According to revPBE, Sr2ZrTiO6 (space group P4/mmm) (P4/mmm order with 33% unlike pairs) (remark: doubtful: it includes the strain energy of another functional's geometry) has an E − E(Fm-3m ordering) of 16.98 meV per atom.

According to DFT-PBE, wurtzite AlSb (space group P6_3mc) (started as Cmc21) has a relative energy (rocksalt phase = 0) of -207.2 meV per atom.

At the DFT (LDA) level, BiGa2N3 (space group P3m1) (on the lattice of InGa2N3) shows an average nearest-neighbor distance of 1.977 Å and a mean bond length between the Bi site and its 4 nearest neighbours of 2.234 Å.

At the DFT-PBE level, K2PtC2 (space group P-3m1) (+3.6% shear strain between [11-20] and [1-100]) (remark: doubtful) shows an average electron effective mass of 0.25 m_e.

At the DFT-PBEsol level, ZrGeSi2O8 (space group C2/m) shows a theoretical bandgap of 2.98 eV.

According to RPBE, MoAg (space group Cmmm) (+1% biaxial strain in the (100) plane) has a D(E) averaged from about 0.2 eV below to about 0.2 eV above EF of 0.718 states/eV per atom and a mean Fermi speed of 5.469 10⁵ m/s.

At the GFN1-xTB (tight binding) level, Bi6TeSe5 (space group P3m1) (remark: without LO-TO splitting) shows a highest Γ-point phonon frequency of 216 1/cm.

At the DFT-r2SCAN level, La2FeAlO6 (space group Fm-3m) (at 2.5 GPa) shows a net spin moment of 0.50 μ_B/atom.

At the MACE-MPA-0+D3(BJ) (machine-learned potential) level, CdZnTe2 (space group Cm) (+1.5% biaxial strain in the (001) plane) shows an average volume per atom of 32.2 Å³/atom.

At the DFT (LDA) level, In2Ga2SeTe3 (space group Fmm2) (-1.5% biaxial strain in the (001) plane) shows a maximum distance from Ga to its first-shell neighbors of 2.636 Å and a strain component in the direction normal to (001) of 1.121 %.

At the DFT-PBEsol level, Mg4InSb (space group R-3m) (remark: doubtful) shows a D(E) averaged from about 0.2 eV below to about 0.2 eV above EF of 0.237 states/eV per atom.

At the rigid-ion Morse (force field) level, Ba7CaZr8O24 (space group Pm-3m) shows an average volume per atom of 14.7 Å³/atom.

At the HSE06@PBE level, Ge2SiN4 (space group Cc) shows a theoretical bandgap of 4.12 eV.

At the SevenNet-l3i5 (machine-learned potential) level, In8N7As (space group Cm) shows a formation energy of 0.11 eV/atom.

At the DFT-PBEsol level, MgLu2Al (space group Fm-3m) (remark: without LO-TO splitting) shows a highest Γ-point phonon frequency of 246 1/cm.

At the PBE+D3(BJ) level, 1T-VCl2 (space group P-3m1) (remark: not the ground state) shows an average volume per atom of 21.1 Å³/atom.

At the DFT-PBE level, GaAlNP (space group R3m) (at 5 GPa) shows a frequency of the lowest Γ-point optical mode (negative values denote imaginary frequencies) of 115.4 1/cm.

At the mBJ level, α-Si3N4 (space group P31c) shows a theoretical minimum vertical band gap of 6.164 eV. As measured, Si3N4 (P31c) has an optical gap of 5.6 eV (powder, diffuse reflectance edge).

At the GW (G0W0 from PBE) level, InAlN2 (space group P3m1) (+2% uniaxial strain along [0001]) shows a theoretical minimum vertical band gap of 1.517 eV. As measured, Al0.5In0.5N (alloy, wurtzite, P63mc) has an optical gap of 2.56 eV (film, sputtered on sapphire, degenerate n-type 10^20-10^21 cm-3, Burstein-Moss shifted).

At the optB88-vdW level, antiperovskite Sr3SnO (space group Pm-3m) shows a polycrystalline longitudinal sound velocity of 4.588 km/s, an aggregate shear-wave velocity VS of 2.851 km/s and a Debye temperature ΘD from the average sound velocity of 311.1 K.

According to DFT-PBEsol, MnPt (space group P4/mmm) has a formation energy of -0.35 eV/atom.

At the rSCAN level, Sn2Si3Ge5 (space group I-4m2) (+1.2% biaxial strain in the (001) plane) shows an average volume per atom of 24.5 Å³/atom.

According to DFT-PBE, monoclinic BaBiO3 (space group C2/m) has a lattice parameter along the a axis of 10.75 Å, a lattice parameter b of 6.213 Å, a unit cell dimension c of 6.263 Å, a crystal density of 7.670 g/cm3, an average nearest-neighbor distance of 2.287 Å and a β angle of the conventional unit cell of 125.3 degrees. Experimentally, BaBiO3 (C2/m) has a = 4.354 Å (perovskite, pseudo-cubic cell parameter of monoclinic crystal, powder x-ray diffraction, on the paper's own axes). Experimentally, BaBiO3 (orthorhombic) has a density of 7.88 g/cm³.

According to GFN1-xTB (tight binding), wurtzite InP (space group P63mc) has a Voigt–Reuss–Hill shear modulus of 25.07 GPa, a polycrystalline Young's modulus (Hill) of 66.95 GPa, an elastic stiffness constant C11 of 102.3 GPa, an elastic stiffness constant C12 of 53.14 GPa, an elastic stiffness constant C13 of 43.24 GPa and an elastic stiffness constant C33 of 126.8 GPa. When InP (F-43m) is measured, the Young's modulus is 95 GPa (polycrystal). When InP (zincblende, F-43m) is measured, the shear modulus is 36.5 GPa (isotropic polycrystal average).